Computed values

Q: What does r2SCAN meta-GGA give for Sc2Sb in P4/nmm, tetragonal?
A: The K0 is 77 GPa.

Q: What does r2SCAN meta-GGA give for ZrNi3 in Pm-3m, cubic (ISPIN = 1)?
A: The ρ_calc is 8.64 g/cm³, the cohesive energy (E_coh) is 5.31 eV/atom and the D(EF) is 0.365 per eV per atom.
In the lab, ZrNi3 (P63/mmc) shows a density of 8.3 g/cm³.

Task: estimate the r2SCAN meta-GGA result for Gd6PdGaAl in Immm, orthorhombic.
Answer: E_f -0.4 eV/atom

Q: What does r2SCAN meta-GGA give for Li2UN2 in P-3m1, trigonal?
A: The ρ_calc is 7.92 g/cm³, the decomposition energy (negative if stable) is 42 meV/atom, the cohesive energy (E_coh) is 4.74 eV/atom and the D(EF) is 0.20 per eV per atom.

Task: estimate the HSE06 hybrid DFT result for layered perovskite strontium orthotitanate.
Answer: E_f -3.2 eV/atom
In the lab, Sr2TiO4 (I4/mmm) shows a formation enthalpy of -2288 kJ/mol (298 K, Kubaschewski's thermochemical tables).

Task: estimate the r2SCAN meta-GGA result for La2Hf5O13 in P1.
Answer: computed energy gap 4.4 eV

Q: What does r2SCAN meta-GGA give for La2AlSi2 in Cmcm, orthorhombic (remark: the magnetic order is undecided)?
A: The largest local moment is 0.20 Bohr magnetons, the magnetization is 0.06 T, the absolute spin polarisation at the Fermi level is 13 % and the E(lowest non-FM order) − E(FM) is 3 meV per magnetic atom.

Q: What does HSE06 hybrid DFT give for Cu2HgCl4 in I-42m, tetragonal?
A: The computed minimum direct energy gap is 1.52 eV.

Q: What does HSE06+D3 give for SrGeOTeSe in P212121?
A: The computed minimum direct energy gap is 2.77 eV, the ρ_calc is 5.29 g/cm³ and the decomposition energy (negative if stable) is 8 meV/atom.

Task: estimate the r2SCAN meta-GGA result for Rb2TcOF4 in Cmcm.
Answer: computed minimum direct energy gap 1.84 eV

Task: estimate the r²SCAN's bands and phonons, by Fröhlich's formula result for wurtzite beryllium oxide.
Answer: larger of the electron and hole Fröhlich coupling constants, using r2SCAN phonons 3.1

Q: What does r2SCAN meta-GGA give for YAuAl in P-62m, hexagonal (ISPIN = 1)?
A: The ρ_calc is 8.32 g/cm³, the cohesive energy (E_coh) is 4.58 eV/atom and the D(EF) is 0.52 per eV per atom.

Q: What does r2SCAN meta-GGA give for MgVSiO4 in Imma?
A: The total magnetic moment per atom is 0.0 μB/atom.

Task: estimate the vdW-DF-cx result for KCaI3 (potassium calcium iodide) in Cmcm, orthorhombic.
Answer: E_f -1.6 eV/atom

Task: estimate the r²SCAN+U result for brownmillerite-type Ca2MnGaO5 in Ima2, orthorhombic.
Answer: largest local moment 3.38 Bohr magnetons, magnetization 0.42 T, absolute spin polarisation at the Fermi level 100 % and E(lowest non-FM order) − E(FM) 12 meV per magnetic atom

Task: estimate the HSE06 hybrid DFT result for AgSbF6 (silver hexafluoroantimonate) in R-3, rhombohedral.
Answer: computed energy gap 3.7 eV

Task: estimate the r2SCAN meta-GGA result for AcTaO4 in Cmc21, orthorhombic.
Answer: computed energy gap 3.8 eV

Task: estimate the r2SCAN meta-GGA result for CaIr4Zn2Ge2 in I4mm, tetragonal.
Answer: average volume per atom 16 Å3/atom

Task: estimate the r2SCAN meta-GGA result for Cu2MnFeS4 in I-42m.
Answer: total magnetic moment per atom 0.1 μB/atom

Q: What does HSE06 hybrid DFT give for ScSeI in Pmmn, orthorhombic?
A: The computed energy gap is 2.3 eV.

Q: What does HSE06 hybrid DFT give for FeF2 (iron(II) fluoride) in C2/m, monoclinic?
A: The total magnetic moment per atom is 0.4 μB/atom.
As measured, FeF2 (amorphous) has a saturation moment per atom of 1.3 μB (film, approximate; saturated at high field, below 21 K, magnetization).

Q: What does DFT (PBE) give for Ti4N5 in C2/m, monoclinic?
A: The average volume per atom is 10 Å3/atom.

Q: What does r²SCAN linear response, mean field give for Ca3Mn2O7 in I4/mmm, tetragonal?
A: The Néel temperature in the mean-field approximation (linear response) is 281 K.

Task: estimate the r2SCAN meta-GGA result for RbSCN (rubidium thiocyanate) in Cm, monoclinic.
Answer: E_f -0.5 eV/atom
Measurements on RbSCN (Pbcm) find a formation enthalpy of -0.585 eV/atom (thiocyanate).